| Formula | Symmetry | System | experiment | Method | Remark | Result |
|---|---|---|---|---|---|---|
| Y2Pt6Al | C2/m | -1.5% biaxial strain in the (001) plane | - | PET-OMat-S (machine-learned potential) | - | average volume per atom 18.0 Å3/atom |
| NaAlCr2O8 | C2/m | - | - | PBEsol | - | heat of formation -2.13 eV/atom |
| Hf6CN2 | P-31m | -1% biaxial strain in the (10-10) plane | - | r²SCAN+SOC | - | calculated VBM–CBM gap 0.00 eV |
| Sr2Ni2As2N | C2/m | +2% uniaxial strain along [001] | - | HISS | - | density of states within about 0.2 eV of the Fermi energy 0.405 states/eV per atom |
| Ca7Bi3O2 | I4/mmm | - | - | PBEsol | - | bulk modulus K 44 GPa |
| WCoNi2Al4 | P4/mmm | - | - | WC | - | density of states within about 0.2 eV of the Fermi energy 0.602 states/eV per atom; spin polarization ratio near the Fermi energy -19.98 %; max. atomic spin moment ms 0.707 μ_B |
| CrRh5 | P4/mmm | +2.4% uniaxial strain along [100] | - | PBEsol | - | density of states within about 0.2 eV of the Fermi energy 1.162 states/eV per atom; strain-induced change in total energy 9.895 meV/atom; axial stress under uniaxial loading (tensile positive) 9.887 GPa |
| rocksalt barium monosulfide | - | +2.4% biaxial strain in the (111) plane, other dimensions held | - | MACE-MPA-0 (machine-learned potential) | - | strain-induced change in total energy 12.09 meV/atom; mean in-plane stress σ∥ (positive = tensile) 2.298 GPa |
| NaCu2VS4 | P-42m | -1.2% uniaxial strain along [110] | - | HSE06 | doubtful | harmonic average of the effective mass of holes over crystal directions 0.754 m_0 |
| BaZnBiSb | I4/mmm | - | - | PBEsol | - | density of states within about 0.2 eV of the Fermi energy 0.209 states/eV per atom; Hill shear modulus 23.04 GPa; Young's modulus E in the Hill approximation 57.98 GPa; C11 80.03 GPa; C12 33.67 GPa; C13 25.19 GPa |
| potassium monouranate (K2UO4) | I4/mmm | +3% biaxial strain in the (100) plane | unstrained K2UO4 (I4/mmm): volume = 17.62 Å³/atom (diffraction) | r²SCAN+rVV10+SOC | - | average volume per atom 18.3 Å3/atom |
| ordered CrSeCl0.5I0.5 | Pmm2 | - | - | evGW@r²SCAN | - | calculated VBM–CBM gap 1.89 eV |
| NbFeIr2 | P4/mmm | - | - | PBEsol | - | bulk modulus K 290 GPa |
| A15 V3Pd | Pm-3n | +0.5% uniaxial strain along [111] | - | PBEsol | - | density of states within about 0.2 eV of the Fermi energy 1.609 states/eV per atom; strain-induced change in total energy 0.184 meV/atom; axial stress under uniaxial loading (tensile positive) 0.897 GPa |
| Al5P2AsSb2 | Imm2 | - | - | PET-OMAD-S (machine-learned potential) | - | average volume per atom 24.0 Å3/atom |
| rutile tin(IV) oxide | - | -0.75% biaxial strain in the (100) plane | unstrained SnO2 (rutile, P42/mnm): electron mass = 0.24 m_e | TASK | - | conduction-band effective mass 0.26 m_0 |
| C6Cl2N2S4 | P2_1/c | +2.4% biaxial strain in the (001) plane, other dimensions held | - | HSE06+D3 | - | calculated smallest valence-to-conduction band gap at the same k-point 1.624 eV |
| As4Te3 | R-3m | -1.6% biaxial strain in the (0001) plane | - | HSE06 | - | calculated VBM–CBM gap 0.00 eV |
| magnesium thioindate (MgIn2S4) | R-3m | - | - | rev-vdW-DF2 | - | lowest zone-centre optic mode frequency (negative when imaginary) 34.39 1/cm |
| ordered AgAlSTe0.5Se0.5 | P1 | P1 order with 58% unlike pairs | - | PBEsol | - | average volume per atom 23.6 Å3/atom |
| KBaBi | P-62m | - | - | AM05 | - | C33 39.78 GPa; C44 13.76 GPa; Poisson's ratio (Hill) 0.262; polycrystalline longitudinal sound velocity 2.751 km s⁻¹; transverse wave speed cT in a polycrystalline solid 1.563 km s⁻¹; θD from the mean sound velocity 148.8 K |
| KMg3CdP3 | Pmm2 | - | - | r²SCAN | - | heat of formation -0.65 eV/atom |
| Nb7Co6 | R-3m | +0.5% uniaxial strain along [11-20] | - | PBEsol | - | average volume per atom 13.8 Å3/atom |
| MnNi2In3 | P4/mmm | - | - | PBEsol+DMFT | - | calculated VBM–CBM gap 0.00 eV |